r2SCAN+rVV10 run on bcc Cr (remark: doubtful) finished: density of states within about 0.2 eV of the Fermi energy = 0.609 states/eV per atom, ⟨vF⟩ = 5.740 10⁵ m/s, direction-averaged ωp = 7.267 eV, ρ0λ averaged over transport directions = 6.017 10⁻¹⁶ Ω m²
GGA-PBEsol run on GeSb2Te4 (R-3m) finished: average volume per atom = 28.9 Å^3/atom
GGA-PBE run on TiPdSi2 (Pmc21), +1% (010) biaxial strain finished: unit-cell edge length a = 3.785 angstrom, b lattice parameter = 10.10 angstrom, unit cell dimension c = 6.284 angstrom, mass density = 5.819 g/cm3, average nearest-neighbor distance = 2.479 angstrom, d_min(Si–first shell) = 2.400 angstrom
r²SCAN run on ceria (CeO2) finished: calculated smallest direct gap = 2.349 eV [experimental value: smallest direct gap 3.27 eV (cubic fluorite, powder, UV-vis absorption)]
PET-OMAD-S (machine-learned potential) run on In2Ga2N3As (Pm), +1.5% axial strain in the [100] direction finished: average volume per atom = 16.0 Å^3/atom
rev-vdW-DF2 run on WSnSe4 (P-6m2) finished: average volume per atom = 23.1 Å^3/atom
GGA-PBE run on NbP (I41md) (remark: without LO-TO splitting) finished: top zone-centre optical mode = 382 cm⁻¹ [experimental value: highest zone-centre phonon 391 cm⁻¹ (single crystal, Raman at room temperature)]
rev-vdW-DF2 run on MgGeO2 (P4/nmm) finished: mass density = 3.978 g/cm3, average nearest-neighbor distance = 2.004 angstrom, unit-cell edge length a = 3.815 angstrom, unit cell dimension c = 7.395 angstrom, mean Mg-site bond distance (CN = 4) = 1.959 angstrom